Compound & Symmetry & Method & Average volume per atom [Å3/atom] & experiment \\
\hline
Zr2Nb3Al & P63/mmc & r2SCAN & 20 & - \\
Hf3Ni3Sb4 & I-43d & r²SCAN+rVV10 & 18 & - \\
cubic BaPtAs & - & r2SCAN & 26 & - \\
PtBeSi & I-42d & r2SCAN & 14 & - \\
PdAuAl4 & P4/mmm & PBE & 18 & - \\
Lu6YOs3 & P63mc & r2SCAN & 24 & - \\
CoSnF6 & R-3 & r²SCAN+U & 13 & volume = 13.65 Å³/atom (diffraction) \\
Nb6PdSn & Pm-3 & LDA & 17 & - \\
RhSi2P2 & C2/c & r2SCAN & 17 & - \\
Tm2Cd6Zn & C2/m & r2SCAN & 21 & - \\
t-sodium thiophosphate & - & r2SCAN & 21 & volume = 21.44 Å³/atom (300 K, diffraction) \\
ZnSb2O6 & P42/mnm & r²SCAN+rVV10 & 11 & volume = 11.19 Å³/atom (diffraction) \\
SrCd5 & P6/mmm & r2SCAN & 25 & - \\
palladium dioxide (PdO2) & Pnnm & r²SCAN+rVV10 & 10 & - \\
HgSb2S4 & C2/m & r²SCAN+D4 & 29 & - \\
MoO3·H2O & Cmc21 & r²SCAN+rVV10 & 10 & - \\
YCuS2 & Pnma & r2SCAN & 21 & volume = 21.06 Å³/atom (diffraction) \\
antifluorite potassium selenide & - & r2SCAN & 38 & volume = 37.69 Å³/atom (diffraction) \\
ThPoTe3 & P4/nmm & rev-vdW-DF2 & 33 & - \\
Na3LiTi2O6 & P1 & HSE06 & 13 & - \\
GaSCl & Pmn21 & r²SCAN+rVV10 & 24 & - \\
SmRhP & I41md & r2SCAN & 19 & - \\
lithium tetrafluoroborate (LiBF4) & P3121 & r2SCAN & 12 & volume = 12.67 Å³/atom (200 K, diffraction) \\
MgHfNi2Bi2 & P-4m2 & r²SCAN+rVV10 & 20 & - \\